We ran PBE0@PBE on MoNa2O4 (Fd-3m) (+1.5% biaxial strain in the (111) plane) and found that its theoretical bandgap energy is 6.88 eV. In experiments on unstrained MoNa2O4 (Fd-3m), the optical gap is 4.57 eV (absorption edge from [F(R)hv]^2 plot, UV-Vis diffuse reflectance).

We ran WC on HfN (P63/mmc) (started as NiAs type) and found that its theoretical bandgap energy is 0.00 eV. In experiments on HfN (Fm-3m), the band gap is 0 eV (a metal, no gap).

When ferroelectric orthorhombic HfO2 is calculated with PBEsol0, the theoretical bandgap energy is 6.72 eV. When HfO2 (phase not stated) is measured, the band gap is 6.0 eV.

When AlH3 (R-3c) is calculated with HSEsol, the theoretical bandgap energy is 3.06 eV. Experimentally, it has an optical gap of 3.72 eV (powder, UV-vis diffuse reflectance absorption edge).

We ran r2SCANh on cubic perovskite SnPbO3 and found that its theoretical bandgap energy is 2.98 eV. As measured, SnPbO3 (Fd-3m) has a band gap of 2.8 eV (powder, UV-vis diffuse reflectance).

When NbZrN2 (Pmm2) (on the lattice of TaNbN2) is calculated with DFT (PBE), the theoretical bandgap energy is 0.00 eV.

When MnNaO2 (P-1) (+1% uniaxial strain along [001]) is calculated with vdW-DF, the theoretical bandgap energy is 1.68 eV.

When InGa3Al2P2As4 (P1) is calculated with HSE06@PBE, the theoretical bandgap energy is 1.81 eV.

When Pb3F5I (Cmc21) is calculated with hybrid DFT (HSE06), the theoretical bandgap energy is 4.08 eV.

When Sn3MgO4 (P4mm) (at 1 GPa) is calculated with rev-vdW-DF2, the theoretical bandgap energy is 0.99 eV.

We ran DFT (r2SCAN) on ScTe2Sb3Se (R3m) and found that its theoretical bandgap energy is 0.00 eV.

When ZrAl2BaO6 (P4/mmm) is calculated with HSE03, the theoretical bandgap energy is 2.80 eV.